Ba2SiN2Cl2 (space group C2/m, monoclinic) | DFT (PBE) | Hill shear modulus: 12.66 GPa | Hill Young's modulus EH: 33.52 GPa | VRH Poisson's ratio: 0.323 | speed of sound (longitudinal, polycrystalline): 3.693 km/s | shear sound speed (polycrystalline): 1.887 km/s
NiCu7 (space group Fm-3m, cubic) | PET-OMat-S (machine-learned potential) | Hill shear modulus: 55.53 GPa | Hill Young's modulus EH: 148.5 GPa | stiffness matrix element C11: 190.2 GPa | stiffness matrix element C12: 133.1 GPa | stiffness matrix element C44: 86.44 GPa | VRH Poisson's ratio: 0.337
GeZr2O6 (space group C222, orthorhombic) | rigid-ion Morse (force field) | Hill shear modulus: 7.88 GPa | Hill Young's modulus EH: 22.94 GPa
Al2NP (space group P3m1, trigonal) | SevenNet-l3i5 (machine-learned potential) | Hill shear modulus: 37.26 GPa | Hill Young's modulus EH: 100.1 GPa | stiffness matrix element C11: 158.9 GPa | stiffness matrix element C12: 87.94 GPa | stiffness matrix element C13: 66.61 GPa | stiffness matrix element C33: 201.3 GPa
BP (space group Fm-3m, cubic) | GFN1-xTB (tight binding) | Hill shear modulus: 102.9 GPa | Hill Young's modulus EH: 256.2 GPa | stiffness matrix element C11: 371.7 GPa | stiffness matrix element C12: 65.35 GPa | stiffness matrix element C44: 78.44 GPa; vs experiment: BP (F-43m): shear modulus 136 GPa, Young's modulus 362 GPa (polycrystal, nanoindentation)
AuNi2Ti (space group Fm-3m, cubic) | EAM (force field) (remark: doubtful: the cell is unstable against strain in DFT) | Hill shear modulus: 31.05 GPa | Hill Young's modulus EH: 86.52 GPa | stiffness matrix element C11: 141.7 GPa | stiffness matrix element C12: 131.3 GPa | stiffness matrix element C44: 80.45 GPa | VRH Poisson's ratio: 0.393
In4GaScN6 (space group Cm) | GFN1-xTB (tight binding) | Hill shear modulus: 28.08 GPa | Hill Young's modulus EH: 75.30 GPa | VRH Poisson's ratio: 0.341 | speed of sound (longitudinal, polycrystalline): 4.196 km/s | shear sound speed (polycrystalline): 2.061 km/s | elastic-constant Debye temperature TD: 287.4 K
w-BN (space group P63mc, hexagonal) | rVV10 | Hill shear modulus: 376.8 GPa | Hill Young's modulus EH: 839.1 GPa | energy per atom referenced to the P-6m2 structure: 113.2 meV per atom | VRH Poisson's ratio: 0.114 | Vickers hardness predicted by an empirical model: 56.90 GPa; vs experiment: Knoop hardness 3400 kgf/mm², or 33.34 GPa (wurtzite); BN (cubic, F-43m): Poisson's ratio 0.121 (298 K, isotropic aggregate average from single-crystal elastic constants); BN (h-BN, P63/mmc): Young's modulus 84 GPa (ceramic, 298 K); BN (zincblende, F-43m): shear modulus 410 GPa (ceramic, resonance ultrasound spectroscopy with micromechanics correction)
ordered Ga0.8Al0.2P0.4As0.6 (space group R3m, rhombohedral) | PET-OMat-S (machine-learned potential) | Hill shear modulus: 41.72 GPa | Hill Young's modulus EH: 103.4 GPa | stiffness matrix element C11: 128.2 GPa | stiffness matrix element C12: 38.45 GPa | stiffness matrix element C13: 30.57 GPa | stiffness matrix element C33: 138.7 GPa
Ta5P6 (space group P63/mcm, hexagonal) | PET-OMAD-S (machine-learned potential) | Hill shear modulus: 71.38 GPa | Hill Young's modulus EH: 174.8 GPa | stiffness matrix element C11: 189.4 GPa | stiffness matrix element C12: 66.11 GPa | stiffness matrix element C13: 74.00 GPa | stiffness matrix element C33: 149.6 GPa
ZnSiO3 (space group R32, rhombohedral) | DFT (PBEsol) | Hill shear modulus: 87.25 GPa | Hill Young's modulus EH: 232.5 GPa | stiffness matrix element C11: 366.7 GPa | stiffness matrix element C12: 219.2 GPa | stiffness matrix element C13: 119.1 GPa
NiPtFe2 (space group Cmmm, orthorhombic) | MACE-MPA-0 (machine-learned potential) | Hill shear modulus: 84.56 GPa | Hill Young's modulus EH: 221.7 GPa | VRH Poisson's ratio: 0.311 | speed of sound (longitudinal, polycrystalline): 5.120 km/s | shear sound speed (polycrystalline): 2.682 km/s | elastic-constant Debye temperature TD: 380.8 K
PtSnS2Se2 (space group P3m1, trigonal) | PBE+D3(BJ) | Hill shear modulus: 25.19 GPa | Hill Young's modulus EH: 63.05 GPa | stiffness matrix element C11: 139.9 GPa | stiffness matrix element C12: 44.39 GPa | stiffness matrix element C13: 20.17 GPa | stiffness matrix element C33: 32.78 GPa
BaYMn2O5 (space group P4/mmm) | PET-OMat-S (machine-learned potential) (remark: not the ground state) | Hill shear modulus: 58.13 GPa | Hill Young's modulus EH: 149.1 GPa | stiffness matrix element C11: 223.4 GPa | stiffness matrix element C12: 133.8 GPa | stiffness matrix element C13: 53.08 GPa | stiffness matrix element C33: 151.6 GPa
InAlO3 (space group R3m) | DFT (PBE) | Hill shear modulus: 85.17 GPa | Hill Young's modulus EH: 220.7 GPa | stiffness matrix element C11: 280.7 GPa | stiffness matrix element C12: 138.5 GPa | stiffness matrix element C13: 120.4 GPa
Na2S (space group P63/mmc) | DFT (PBE) | Hill shear modulus: 6.16 GPa | Hill Young's modulus EH: 17.20 GPa
ordered Sc0.5In0.5N (space group P4/mmm, tetragonal) | PET-OMAD-S (machine-learned potential) | Hill shear modulus: 116.4 GPa | Hill Young's modulus EH: 287.7 GPa | stiffness matrix element C11: 368.8 GPa | stiffness matrix element C12: 71.32 GPa | stiffness matrix element C13: 116.2 GPa | stiffness matrix element C33: 292.1 GPa
CSi3O8 (space group C2, monoclinic) | MACE-MPA-0+D3(BJ) (machine-learned potential) | Hill shear modulus: 49.30 GPa | Hill Young's modulus EH: 102.7 GPa
zincblende InP (space group F-43m, cubic) | GFN1-xTB (tight binding) | Hill shear modulus: 25.82 GPa | Hill Young's modulus EH: 68.76 GPa | stiffness matrix element C11: 91.23 GPa | stiffness matrix element C12: 56.44 GPa | stiffness matrix element C44: 33.64 GPa | VRH Poisson's ratio: 0.332; vs experiment: shear modulus 36.5 GPa (zincblende, isotropic polycrystal average), Young's modulus 93.8 GPa (zincblende, isotropic polycrystal average), C11 101.1 GPa, C12 57.6 GPa (single crystal, 298 K), C44 46 GPa, Poisson's ratio 0.292 (isotropic average of measured elastic constants)
GeSi13 (space group R3m, rhombohedral) | Tersoff (force field) | Hill shear modulus: 52.38 GPa | Hill Young's modulus EH: 133.0 GPa | stiffness matrix element C11: 176.9 GPa | stiffness matrix element C12: 61.54 GPa | stiffness matrix element C13: 49.99 GPa | stiffness matrix element C33: 187.8 GPa
WZr3Te8 (space group P-6m2) | rVV10 (remark: doubtful: differences from other cells or methods may come from unequal k-meshes, smearings or other settings) | Hill shear modulus: 14.38 GPa | Hill Young's modulus EH: 37.86 GPa | stiffness matrix element C11: 81.11 GPa | stiffness matrix element C12: 31.59 GPa | stiffness matrix element C13: 13.70 GPa | stiffness matrix element C33: 46.71 GPa
ordered AlSe0.5S0.5 (space group R3m, rhombohedral) | PET-OMAD-S+D3(BJ) (machine-learned potential) | Hill shear modulus: 24.15 GPa | Hill Young's modulus EH: 59.77 GPa | stiffness matrix element C11: 104.2 GPa | stiffness matrix element C12: 31.05 GPa | stiffness matrix element C13: 12.28 GPa | stiffness matrix element C33: 50.24 GPa
InSc2Ga3N6 (space group P3m1, trigonal) | PET-OMat-S+D3(BJ) (machine-learned potential) | Hill shear modulus: 118.5 GPa | Hill Young's modulus EH: 296.9 GPa | stiffness matrix element C11: 383.7 GPa | stiffness matrix element C12: 126.0 GPa | stiffness matrix element C13: 91.83 GPa | stiffness matrix element C33: 415.1 GPa
AlCuSiSe4 (space group I-4, tetragonal) | PET-OMat-S (machine-learned potential) | Hill shear modulus: 27.36 GPa | Hill Young's modulus EH: 67.17 GPa | stiffness matrix element C11: 63.35 GPa | stiffness matrix element C12: 28.09 GPa | stiffness matrix element C13: 30.03 GPa | stiffness matrix element C33: 66.93 GPa
ZnCuO2 (space group R3m, rhombohedral) | MACE-MPA-0 (machine-learned potential) | Hill shear modulus: 22.78 GPa | Hill Young's modulus EH: 64.47 GPa | stiffness matrix element C11: 182.4 GPa | stiffness matrix element C12: 113.6 GPa | stiffness matrix element C13: 92.12 GPa | stiffness matrix element C33: 178.3 GPa
Pt2W3Si4 (space group C2/m, monoclinic) | MACE-MPA-0 (machine-learned potential) | Hill shear modulus: 80.06 GPa | Hill Young's modulus EH: 217.3 GPa | VRH Poisson's ratio: 0.357 | speed of sound (longitudinal, polycrystalline): 5.166 km/s | shear sound speed (polycrystalline): 2.435 km/s | elastic-constant Debye temperature TD: 335.3 K
TaLi2AsO6 (space group R-3, rhombohedral) | PET-OMat-S (machine-learned potential) | Hill shear modulus: 112.4 GPa | Hill Young's modulus EH: 273.6 GPa | stiffness matrix element C11: 293.2 GPa | stiffness matrix element C12: 52.64 GPa | stiffness matrix element C13: 115.4 GPa | stiffness matrix element C33: 305.0 GPa
In2GaP3 (space group P3m1) | r2SCAN meta-GGA | Hill shear modulus: 39.43 GPa | Hill Young's modulus EH: 100.2 GPa | stiffness matrix element C11: 130.8 GPa | stiffness matrix element C12: 45.56 GPa | stiffness matrix element C13: 39.01 GPa
alpha-quartz GeO2 | rigid-ion Morse (force field) | Hill shear modulus: 21.42 GPa | Hill Young's modulus EH: 37.30 GPa | stiffness matrix element C11: 49.60 GPa | stiffness matrix element C12: -11.04 GPa | stiffness matrix element C13: -6.17 GPa | stiffness matrix element C33: 36.94 GPa; vs experiment: C11 64 GPa (single crystal, Brillouin scattering), C12 25.1 GPa (single crystal, Brillouin scattering), C13 32 GPa (single crystal, Brillouin scattering), C33 118.8 GPa (single crystal, Brillouin scattering); GeO2 (amorphous, glass): Young's modulus 43.3 GPa; GeO2 (amorphous, vitreous): shear modulus 18.1 GPa (298 K)
wurtzite AlP | CHGNet 0.3.0 (machine-learned potential) | Hill shear modulus: 8.27 GPa | Hill Young's modulus EH: 24.01 GPa | stiffness matrix element C11: 95.43 GPa | stiffness matrix element C12: 83.58 GPa | stiffness matrix element C13: 70.03 GPa | stiffness matrix element C33: 99.18 GPa
ZnLiP (space group F-43m, cubic), fixed LiZnAs cell | vdW-DF-C09 | Hill shear modulus: 42.28 GPa | Hill Young's modulus EH: 96.19 GPa | stiffness matrix element C11: 101.5 GPa | stiffness matrix element C12: 15.60 GPa | stiffness matrix element C44: 41.83 GPa
Ga4SbAs3 (space group P-43m), on the lattice of In4SbAs3 | DFT (PBEsol) | Hill shear modulus: 26.94 GPa | Hill Young's modulus EH: 57.12 GPa | stiffness matrix element C11: 52.07 GPa | stiffness matrix element C12: 6.43 GPa | stiffness matrix element C44: 30.09 GPa | VRH Poisson's ratio: 0.060